{"compound": "Sc₃CoIn", "space_group": "P6₃/mmc, hexagonal", "system": "-1.6% uniaxial deformation along [11̄00]", "method": "r²SCAN", "volume [Å³/atom]": 20.9}
{"compound": "Ag₂CdSiTe₄", "space_group": "Ama2, orthorhombic", "method": "PET-OMat-S (machine-learned potential)", "volume [Å³/atom]": 32.9}
{"compound": "Pd₃Ag₂", "space_group": "P4/mmm, tetragonal", "system": "(001) in-plane biaxial strain of +1%", "method": "HSE", "volume [Å³/atom]": 16.0}
{"compound": "rock-salt cadmium monoxide", "system": "-1.5% uniaxial deformation along [001]", "method": "MACE-MPA-0 (machine-learned potential)", "volume [Å³/atom]": 13.5, "measured": "unstrained CdO (Fm-3m): volume 12.94 Å³/atom (diffraction)"}
{"compound": "Pd6Mn5Fe", "space_group": "C2/m", "method": "GGA-PBEsol", "remark": "not the ground state", "volume [Å³/atom]": 14.2}
{"compound": "Na₃Mn₂BiO₆", "space_group": "C2/m, monoclinic", "system": "at 5 GPa", "method": "r²SCAN", "volume [Å³/atom]": 11.6}
{"compound": "Sn2GeS6", "space_group": "R-3", "method": "r2SCAN+rVV10", "volume [Å³/atom]": 21.9}
{"compound": "Ga2ScAl3N4P2", "space_group": "Cm", "system": "+2% biaxial strain in the (001) plane", "method": "N12", "volume [Å³/atom]": 14.3}
{"compound": "Zr₅Bi₄", "space_group": "P6₃/mcm, hexagonal", "method": "PET-MAD-S 1.6 (machine-learned potential)", "volume [Å³/atom]": 23.9}
{"compound": "ordered Hf₀.₅Zr₀.₅B₂", "space_group": "P6/mmm, hexagonal", "system": "(101̄0) in-plane biaxial strain of -2%", "method": "OFR2", "volume [Å³/atom]": 9.7}
{"compound": "cadmium(II) sulfide", "space_group": "P6₃mc, hexagonal", "system": "starting from the P63mc structure", "method": "GGA-PBEsol", "volume [Å³/atom]": 24.8, "measured": "CdS (F-43m): volume 24.81 Å³/atom (diffraction)"}
{"compound": "calcium monotelluride", "space_group": "Pm3̄m, cubic", "system": "at 1 GPa", "method": "SCAN", "volume [Å³/atom]": 29.3, "measured": "CaTe (Fm-3m) at ambient pressure: volume 31.93 Å³/atom (diffraction)"}
{"compound": "C₈H₂₄Cl₂CuN₄O₈", "space_group": "P1̄, triclinic", "method": "r2SCAN+D3(BJ)", "volume [Å³/atom]": 8.5, "measured": "volume 9.29 Å³/atom (297 K, diffraction)"}
{"compound": "trititanium aluminide", "space_group": "P6₃/mmc, hexagonal", "method": "GGA-PBEsol", "volume [Å³/atom]": 16.1, "measured": "volume 16.72 Å³/atom (300 K, diffraction)"}
{"compound": "Cd₃P₂O₈", "space_group": "P1̄, triclinic", "method": "GGA-PBEsol", "volume [Å³/atom]": 13.2, "measured": "Cd3P2O8 (Cmce): volume 12.59 Å³/atom (diffraction)"}
{"compound": "ordered Mg₀.₄Zn₀.₆S₀.₄Se₀.₆", "space_group": "Imm2, orthorhombic", "system": "(010) in-plane biaxial strain of -1%", "method": "r²SCAN", "volume [Å³/atom]": 22.4}